First-principles data

Calculations on ZnScGaO4 (space group R3m) with r2SCAN meta-GGA yield a static dielectric constant ε<sub>0</sub> of 14.5.
With r2SCAN+rVV10, we obtain for the (170) face of orthorhombic Ta<sub>3</sub>NbB (space group Cmcm) a surface energy per unit area of 3.24 J m-2.
Calculations on monoclinic Pb<sub>6</sub>Se<sub>5</sub> (space group C2/m) with r2SCAN+rVV10 yield an elastic shear modulus of 17 GPa and a tensile modulus of 46 GPa.
Calculations on CaRh2O4 (space group Pnma) with r2SCAN meta-GGA yield a fraction of the positive contribution to thermal expansion canceled by modes with negative Grüneisen parameters at room temperature (r2SCAN) of 0.00 % and a mean linear thermal expansion coefficient at room temperature within the full quasi-harmonic approximation (r2SCAN) of 7.2 ×10⁻⁶ K⁻¹.
Calculations on Cr4GeSe8 (space group F-43m) with r2SCAN meta-GGA yield a volumetric mass density of 5.25 g/cm³, a decomposition energy (negative if stable) of 14 meV/atom, an E<sub>coh</sub> per atom of 3.63 eV/atom and a density of states at the Fermi level of 0.30 per eV per atom.
With r2SCAN meta-GGA, we obtain for hexagonal MnFeGa (space group P6<sub>3</sub>/mmc) a volumetric mass density of 7.50 g/cm³, a decomposition energy (negative if stable) of 72 meV/atom, an E<sub>coh</sub> per atom of 3.68 eV/atom and a density of states at the Fermi level of 0.22 per eV per atom.
With r2SCANh, we obtain for AlTi2O5 (space group Cmc21) a magnetization M of 0.00 Bohr magnetons per atom.
Calculations on anorpiment (arsenic(III) sulfide) with r2SCAN+rVV10 yield a volumetric mass density of 3.31 g/cm³, a decomposition energy (negative if stable) of 6 meV/atom and an E<sub>coh</sub> per atom of 3.24 eV/atom. Experiment gives As2S3 (orpiment, P21/c) a density of 3.489 g/cm³. Experiment gives As2S3 (phase not stated) a cohesive energy of 3.32 eV per atom (heats of formation).
Calculations on monoclinic lanthanum diselenide (LaSe<sub>2</sub>) (space group P2<sub>1</sub>/c) with r2SCAN meta-GGA yield a magnetization M of 0.00 Bohr magnetons per atom.
With Boltzmann equation in r2SCAN, we obtain for trigonal SrZrTeO<sub>6</sub> (space group P312) an off-diagonal fraction κ<sub>OD</sub>/κ<sub>L</sub> at room temperature (BTE, r2SCAN) of 2.96 %, a lattice thermal conductivity anisotropy ratio κ<sub>max</sub>/κ<sub>min</sub> at room temperature (BTE, r2SCAN) of 1.76, a smallest eigenvalue of the κ<sub>L</sub> tensor at room temperature (r2SCAN-BTE) of 3.43 W m-1 K-1, a mean fractional phonon linewidth ⟨Γ/ω⟩ at room temperature from r²SCAN of 1.5 % and a lattice thermal conductivity (κ<sub>xx</sub> + κ<sub>yy</sub> + κ<sub>zz</sub>)/3 at room temperature (r2SCAN, BTE) of 5.18 W m-1 K-1.
Calculations on the (115) face of orthorhombic La<sub>2</sub>CoSn<sub>4</sub> (space group Amm2) with r2SCAN meta-GGA yield a surface energy per unit area of 0.89 J m-2.
With r2SCAN meta-GGA, we obtain for trigonal La<sub>3</sub>N<sub>2</sub>Se (space group P-3m1) a volumetric mass density of 6.74 g/cm³, a decomposition energy (negative if stable) of -5 meV/atom, an E<sub>coh</sub> per atom of 5.76 eV/atom and a density of states at the Fermi level of 0.23 per eV per atom.
With rev-vdW-DF2, we obtain for HCl (space group Cmc21) a mean atomic volume of 18.8 Å3/atom. Experimentally, it has a volume of 19.77 Å³/atom (diffraction).
With r2SCAN meta-GGA, we obtain for GdCo3ZnB (space group P6/mmm) a magnetization M of 0.81 Bohr magnetons per atom.
Calculations on K3SiF7 (space group P4/mbm) with r2SCAN+rVV10 yield a mean atomic volume of 14.2 Å3/atom.
Calculations on TbCu4Hg (space group F-43m) with linear response in r2SCAN yield a λ<sub>e</sub>-ph of 0.33.
With r2SCAN meta-GGA, we obtain for monoclinic Zr<sub>8</sub>O<sub>3</sub>N<sub>2</sub> (space group C2/m) a magnetization M of 0.00 Bohr magnetons per atom.
Calculations on Sr2PO3N (space group Pnma) with HSE06 hybrid DFT yield a calculated band-gap energy of 5.32 eV.
With rev-vdW-DF2, we obtain for tetragonal Ba<sub>3</sub>PbCl<sub>4</sub>F<sub>4</sub> (space group P4mm) a calculated band-gap energy of 4.39 eV.
Calculations on β-germanium(IV) nitride (space group P6<sub>3</sub>/m) with HSE06 hybrid DFT yield a calculated band-gap energy of 3.74 eV.
Calculations on cubic La<sub>3</sub>MgO (space group Pm-3m) with r2SCAN meta-GGA yield a 300 K resistivity of 8-nm-wide square nanowires from r2SCAN, corrected for spin-orbit interaction where applicable of 34.8 uOhm cm, a τ<sub>Drude</sub> (300 K, r2SCAN, SOC-corrected where applicable) of 9.8 fs, a phonon contribution to the resistivity at 77 K from Ziman's formula with the r2SCAN functional and any spin-orbit coupling (SOC) correction of 5.02 uOhm cm, a plasma frequency (r2SCAN, with any SOC correction) of 4.38 eV, a relative increase in electron-phonon resistivity with temperature at room temperature in r²SCAN (spin-orbit correction included, if any) of 0.352 % per K and a r2SCAN electrical resistivity anisotropy ratio (max/min, including any SOC correction) of 1.00.
Calculations on tetragonal Mg<sub>4</sub>VO<sub>5</sub> (space group I4/m) with Boltzmann equation in r2SCAN+U yield a mode-averaged phonon linewidth normalized by frequency at room temperature in r2SCAN with a Hubbard U correction of 0.7 %.
Calculations on tetragonal SrMg<sub>14</sub>ZnO<sub>16</sub> (space group I4/mmm) with HSE06 hybrid DFT yield a mean atomic volume of 9.9 Å3/atom.
With AMSET without the carriers' screening of phonons (r2SCAN's bands fitted to HSE06's, with spin-orbit coupling), we obtain for orthorhombic SrCuScTe<sub>3</sub> (space group Cmcm) a Fröhlich scattering fraction for holes in the impurity-free crystal at 600 K of 99 %, an AMSET p-type PF_best/PF_worst at 600 K and the optimal doping for the best axis of 2.3, a p-type PF_max (AMSET, best axis, 600 K) of 10.6 μW/(cm K²), an AMSET electrical conductivity at 600 K for a hole concentration of 10¹⁹ cm⁻³ of 43 S/cm and an AMSET carrier mobility at a p-type doping level of 10¹⁹ cm⁻³ and T = 600 K of 27 cm2/V·s.